First-principles data

SnNiCu$_2$ in P4/mmm was studied in CHGNet 0.3.0 (machine-learned potential), where its cell volume per atom equals 13.8 Å3/atom. In experiments on SnNiCu2 (Fm-3m), the volume is 13.26 Å³/atom (diffraction). Within DFT-r2SCAN, CaZn5O6 in P3m1 is found to have a formation enthalpy of -1.84 eV per atom. Within DFT-PBEsol, CoPt$_2$Mo in Cmcm (at the lattice parameters of MoRh$_2$Co) is found to have a magnetic moment per atom of 0.16 μB/atom. Within MN12-L, HfMg$_2$GeO$_6$ in R3 (+1.2% axial strain in the [0001] direction) is found to have a theoretical minimum direct band gap of 5.040 eV. Within DFT-PBEsol, Zn$_3$Ga$_2$RuLa$_3$ in P$\bar{6}$2m is found to have a formation enthalpy of -0.39 eV per atom. Within optB88-vdW, Bi$_2$PbMg in P4/mmm is found to have an average DOS within approximately ±0.2 eV of the Fermi level of 0.519 states/eV per atom and an average band velocity magnitude at E$_F$ of 8.475 10⁵ m/s. ordered Ga$_{0.8}$Al$_{0.2}$As in I$\bar{4}$ was studied in SCAN, where its hole eff. mass (directional harmonic avg.) equals 0.137 m₀. Within r2SCAN+D3(BJ), anorpiment (As2S3) in P-1 (at 2 GPa) is found to have an electron effective mass of 0.66 m₀. Cu$_3$V in P6$_3$/mmc was studied in HISS (remark: not the ground state), where its average DOS within approximately ±0.2 eV of the Fermi level equals 0.254 states/eV per atom, its degree of spin polarisation around E$_F$ equals -15.75 %, its Voigt–Reuss–Hill shear modulus equals 45.73 GPa, its VRH-averaged elastic modulus E equals 120.4 GPa, its elastic modulus C$_{11}$ equals 183.1 GPa and its elastic modulus C$_{12}$ equals 98.86 GPa. Within DFT-r2SCAN, Zn$_2$Mg$_2$PbSeTe$_4$ in Cm is found to have an electron effective mass of 0.30 m₀. Within PBE0, TiSi$_3$O$_8$ in P2/m (+1.5% (001) biaxial strain, out-of-plane dimension fixed) is found to have a theoretical band gap of 3.58 eV. Within SevenNet-l3i5+D3(BJ) (machine-learned potential), C$_{20}$H$_{12}$F$_2$N$_4$O$_4$ in Cc is found to have a formation enthalpy of -0.26 eV per atom.